DFT results

compound; space group; system; lab value; method; atomic volume [Å³/atom]
Fe3TlO4; No. 87; -; -; PBE+U; 14.1
MgZn2O3; Cmc21; +0.8% uniaxial strain along [010]; -; PET-OMat-S (machine-learned potential); 12.4
D022 titanium trialuminide; -; under an applied pressure of 4.5 GPa; -; PET-OMAD-S (machine-learned potential); 15.0
elpasolite Cs2LiYCl6; Fm-3m; at 1.5 GPa; Cs2LiYCl6 (Fm-3m) at ambient pressure: volume = 28.82 Å³/atom (diffraction); LDA; 24.9